Computed values

With PET-OMat-S (machine-learned potential), we obtain for monoclinic AgZn2InSe4 (Pm) an incompressibility of 48 GPa.
Calculations on orthorhombic La3Pd4Cu4 (Immm) with r²SCAN yield an incompressibility of 92 GPa.
With MEAM (force field), we obtain for MnFe5Ni (R3m) an incompressibility of 169 GPa.
Calculations on trigonal Cu2SnS3 (P-3m1) (constrained to the Cd2SnS3 lattice) with PET-MAD-S 1.6 (machine-learned potential) yield an incompressibility of 24 GPa.
Calculations on α-AgGaO2 with PBEsol yield an incompressibility of 156 GPa. In experiments on it, the bulk modulus is 169 GPa (3-layer polytype, powder, synchrotron XRD to 9.7 GPa).
Calculations on orthorhombic HfMoCo2Si4 (Pmmm) with HSE06 yield an incompressibility of 185 GPa.
With PET-OMat-S (machine-learned potential), we obtain for cubic NbRuCu4 (F-43m) an incompressibility of 184 GPa.
With PBEsol, we obtain for tetragonal CdHg2ZnTe4 (I-4) an incompressibility of 44 GPa.
Calculations on hexagonal BaAg2Sn3 (P6/mmm) with PBEsol yield an incompressibility of 55 GPa.
Calculations on Cs3KAg2P2 (Pm) with HSE06 yield an incompressibility of 18 GPa.
Calculations on Cd2Hg2Te3S (P1) with PBEsol (remark: doubtful: it relaxed to a cell whose proportions differ from the given one's by over 8%) yield an incompressibility of 45 GPa.
With PBEsol, we obtain for rhombohedral CsBiSe2 (R3m) an incompressibility of 34 GPa.
With MACE-MPA-0 (machine-learned potential), we obtain for monoclinic Cu2Sn2P3Sb (C2) an incompressibility of 55 GPa.
Calculations on rhombohedral SrCoNi3O8 (R-3m) with PBEsol yield an incompressibility of 99 GPa.
Calculations on Rb2AgCl (Cmcm) with r²SCAN yield an incompressibility of 13 GPa.
With MACE-MPA-0 (machine-learned potential), we obtain for MnIr2Zn (Fm-3m) (remark: not the ground state) an incompressibility of 222 GPa.
With EAM (force field), we obtain for monoclinic Co3PtCu4 (P2/m) an incompressibility of 147 GPa.
Calculations on tetragonal Cs2RbRuF6 (I4/m) with PET-OMat-S (machine-learned potential) yield an incompressibility of 33 GPa.
Calculations on B1 InN with rev-vdW-DF2 yield an incompressibility of 160 GPa. When it is measured, the bulk modulus is 170 GPa.
Calculations on Ba2SbBr (R-3m) (on the lattice of Ba2BiBr) with r²SCAN yield an incompressibility of 20 GPa.
Calculations on rhombohedral Au2AlGaO4 (R-3m) with PBEsol yield an incompressibility of 183 GPa.
Calculations on γ-CuTi-type TiAg with PBEsol yield an incompressibility of 122 GPa.
Calculations on cubic Sc2GeS4 (Fd-3m) (constrained to the Sc2GeSe4 lattice) with PBEsol yield an incompressibility of 37 GPa.
Calculations on trigonal Nb2Ti3Cu4 (P-3m1) with SevenNet-l3i5 (machine-learned potential) yield an incompressibility of 150 GPa.